## TaSeS, sheet
r2SCAN+SOC results
remark: doubtful
work function: 5.60 eV

## Ti3Ta2 in P3m1
PET-OMAD-S (machine-learned potential) results
lowest optical phonon at the zone centre (negative if imaginary): 20.97 cm⁻¹

## Ti6BSnSi in P-6
BLYP results
volume: 16.5 Å³ per atom

## Mg2Zn2S3Se in Amm2, +2% (100) biaxial strain, out-of-plane dimension fixed
GGA-PBE results
mean electron mass: 0.19 electron masses

## cubic BaZrO3 in Pm-3m, -1% biaxial strain in the (111) plane
rigid-ion Morse (force field) results
energy relative to the unstrained cell: 2.894 meV/atom
mean in-plane stress, positive in tension: -3.170 GPa

## TiN (titanium mononitride) in Fm-3m, in the ZrN lattice
revTPSS results
theoretical band gap: 0.00 eV
measured: unstrained TiN (phase not stated): band gap 0 eV (metallic, no gap)

## Zr2S3Se in P3m1, under 1 GPa
PBE+D3(BJ) results
theoretical smallest direct gap: 1.009 eV

## HfTi3O8 in P-42m, in the HfZr3O8 lattice
GW (G0W0@PBE) results
theoretical band gap: 3.25 eV

## In3GaSbAs3 in R3m, under biaxial strain of +1% in the (0001) plane
r2SCAN+D3(BJ) results
energy relative to the unstrained cell: 2.125 meV/atom
mean in-plane stress, positive in tension: 1.227 GPa

## Sc5YN6 in C2/m
GGA-PBEsol results
density of states within about 0.4 eV of the Fermi level: 0.042 states/eV per atom
shear modulus (Hill average): 154.9 GPa
Young's modulus (Hill average): 370.3 GPa

## wurtzite GaP in P63mc, +2% biaxial strain in the (10-10) plane
GFN1-xTB (tight binding) results
volume: 23.2 Å³ per atom
measured: unstrained GaP (F-43m): volume 20.24 Å³/atom (diffraction)

## Sc2InGaO6 in R3
HSE03 results
theoretical smallest direct gap: 4.708 eV

## GaAlO3 in Cm, under biaxial strain of -2% in the (001) plane
MACE-MPA-0 (machine-learned potential) results
energy relative to the unstrained cell: 9.066 meV/atom
mean in-plane stress, positive in tension: -7.015 GPa

## Sr2RuSnO6 in I4/m, uniaxial [001] strain of +1.6%
GGA-PBEsol results
lattice constant a: 5.560 Å
lattice constant c: 8.247 Å
density: 6.397 g/cm³
mean distance to the nearest neighbour: 2.113 Å
shortest distance from Sn to its first shell of neighbours: 2.046 Å
longest distance from Sn to its first shell of neighbours: 2.110 Å

## B1 sodium fluoride
r2SCAN+rVV10 results
volume: 11.8 Å³ per atom
measured: volume 12.44 Å³/atom (303 K, diffraction)

## TaNbN2 in C2/m, uniaxial [100] strain of -2.4%
r²SCAN results
longest distance from N to its first shell of neighbours: 2.357 Å
mean transverse strain: 0.831 %

## ZrAl in P4/mmm
MACE-MPA-0 (machine-learned potential) results
volume: 19.3 Å³ per atom

## BeCd3Hg3S7 in R3m
PET-OMat-S (machine-learned potential) results
elastic constant C44: 15.62 GPa

## rocksalt yttrium monosulfide in Fm-3m, under 2 GPa
PET-OMat-S (machine-learned potential) results
volume: 20.7 Å³ per atom
measured: YS (Fm-3m) at ambient pressure: volume 20.65 Å³/atom (diffraction)

## Hg5S3Se2 in R3m
Stillinger-Weber (force field) results
shear modulus (Hill average): 21.82 GPa
Young's modulus (Hill average): 58.50 GPa
elastic constant C11: 93.30 GPa
elastic constant C12: 47.04 GPa
elastic constant C13: 43.35 GPa
elastic constant C33: 96.10 GPa

## SnSiO4 in Cmmm
PET-OMat-S+D3(BJ) (machine-learned potential) results
volume: 10.1 Å³ per atom

## TiRe in Cmmm
PET-OMat-S (machine-learned potential) results
lowest optical phonon at the zone centre (negative if imaginary): 198.1 cm⁻¹

## BaSrNbZrO6 in Pmmm
r²SCAN results
density: 5.980 g/cm³
mean distance to the nearest neighbour: 2.210 Å
lattice constant a: 4.123 Å
lattice constant b: 5.830 Å
lattice constant c: 5.835 Å
mean distance from the Zr site to its 6 nearest neighbours: 2.089 Å

## rhombohedral BFO in R3c, under biaxial strain of -3% in the (0001) plane
RPBE results
remark: not the ground state
net moment: 0.68 μB per atom
measured: BiFeO3 (perovskite): saturation moment per atom 0.01 μB (in a saturating field, 5 K, weak ferromagnetism of canted antiferromagnet, epitaxial film, SQUID magnetometry)

## La2Mn3AuSi4 in P-4m2
PET-OMat-S (machine-learned potential) results
bulk modulus: 97 GPa

## Hf2Zr3Se10 in C2/m
GGA-PBE results
mean distance from the Se site to its 4 nearest neighbours: 2.862 Å

## Ta2Nb3N5 in Immm
GGA-PBEsol results
remark: doubtful
density of states within about 0.2 eV of the Fermi level: 0.329 states/eV per atom

## kappa-Fe3AlC in Pm-3m
r²SCAN results
net moment: 1.16 μB per atom

## BiSbCl6, freestanding sheet
LDA results
ionization potential: 7.36 eV

## PbSrRu2O6 in P4mm
LDA results
density of states within about 0.2 eV of the Fermi level: 0.697 states/eV per atom
spin polarisation near the Fermi level: 10.38 %
largest spin moment on one atom: 0.949 μB

## Fe2BiAsO6 in R3
PET-OMat-S (machine-learned potential) results
volume: 13.5 Å³ per atom

## HfSSe in C2/m
PBE+D3(BJ) results
volume: 23.1 Å³ per atom